DFT results

* barium vanadium trisulfide [P6_3/mmc]: LDA volume 20 Å³/atom [observed: volume = 22.06 Å³/atom (diffraction)]
* mercury(II) telluride [P6_3/mmc]: PBEsol (remark: doubtful: it relaxed to a cell whose proportions differ from the given one's by over 8%) formation energy 0.0 eV/atom [observed: HgTe (F-43m): formation enthalpy = -7.6 kcal/mol (298 K)]
* wurtzite cuprous iodide [P6_3mc]: PBEsol+U (remark: without LO-TO splitting) highest zone-center phonon 147 cm-1 [observed: CuI (zinc blende (gamma), F-43m): highest zone-centre phonon = 133.3 cm⁻¹ (single crystal, 10 K, first-order Raman scattering)]
* Mo2PtSe2Te4 [P3m1]: HSEsol computed band gap 0.0 eV
* MoSSe, 2D sheet: PBEsol (remark: doubtful) electron affinity 4.4 eV
* indium monoantimonide [Pmmn], ε_biax = +0.5% in the (100) plane: MACE-MPA-0 (machine-learned potential) energy relative to the unstrained cell 0.195 meV/atom, mean in-plane stress, positive in tension 0.219 GPa
* AlBP2 [P-3m1]: r2SCAN+rVV10 density 2.998 g/cm³, mean distance to the nearest neighbour 2.183 Å, lattice constant a 3.193 Å, lattice constant c 12.51 Å, mean distance from the P site to its first shell of neighbours 2.507 Å
* ordered Al0.5In1.5NAs [Pm], -0.75% axial strain in the [100] direction: PBEsol volume 19 Å³/atom
* TiSiN [I-4m2]: PET-MAD-S 1.6 (machine-learned potential) volume 11 Å³/atom
* SnSiO4 [Cmmm], -1% biaxial strain in the (001) plane: LDA (remark: without LO-TO splitting) highest zone-center phonon 863 cm-1
* body-centered cubic titanium: rSCAN density of states within about 0.2 eV of the Fermi level 2.219 states/eV per atom, mean Fermi velocity 2.949 10⁵ m/s
* HfSnTe4 [P-3m1]: r2SCAN+rVV10 computed band gap 0.0 eV
* ordered Zr0.75Ti0.25N [Imma]: r²SCAN formation energy -1.9 eV/atom
* CuPdNiGa [F-43m], 5 GPa: optB88-vdW density of states within about 0.2 eV of the Fermi level 0.518 states/eV per atom, mean Fermi velocity 5.806 10⁵ m/s
* ordered Sr0.5Ca0.5TiO3 [Cmmm]: HSE03 computed smallest direct gap 3.439 eV
* Ti2WGe6 [C222], ε_biax = +3% in the (001) plane: r²SCAN lattice constant a 5.038 Å, lattice constant b 8.733 Å, lattice constant c 6.634 Å, density 8.141 g/cm³, mean distance to the nearest neighbour 2.634 Å, shortest distance from W to its first shell of neighbours 2.652 Å
* Pd2PSb2I [P2_1]: vdW-DF density of states within about 0.4 eV of the Fermi level 0.433 states/eV per atom
* wurtzite magnesium monoxide, lattice fixed to that of ZnO: CHGNet 0.3.0 (machine-learned potential) shear modulus (Hill average) 32.55 GPa, Young's modulus (Hill average) 87.00 GPa, elastic constant C11 143.0 GPa, elastic constant C12 81.52 GPa, elastic constant C13 62.51 GPa, elastic constant C33 111.9 GPa [observed: unstrained MgO (periclase, Fm-3m): shear modulus = 130.3 GPa (298 K); unstrained MgO (rock-salt, Fm-3m): Young's modulus = 300 GPa]
* MoPt9 [P-6m2], on the lattice of MoRu9: r²SCAN mean distance to the nearest neighbour 2.644 Å, mean distance from the Pt site to its 12 nearest neighbours 2.690 Å
* NaLiNi4O6 [P-3m1]: PBEsol density of states within about 0.4 eV of the Fermi level 0.460 states/eV per atom, spin polarisation near the Fermi level 53.00 %, largest spin moment on one atom 1.158 μB
* hafnium(IV) sulfide [P6_3/mmc]: PBE+D3(BJ) energy relative to the octahedral (1T) structure 217.3 meV/atom
* LaFe4P12 [Im-3]: WC computed band gap 0.0 eV [observed: band gap = 0 eV (a metal, no gap)]
* ordered Cd0.5Zn0.5In2O4 [F-43m], 20 GPa: WC computed smallest direct gap 1.507 eV
* Pb2TiSnO6 [P4mm]: PBE computed band gap 1.6 eV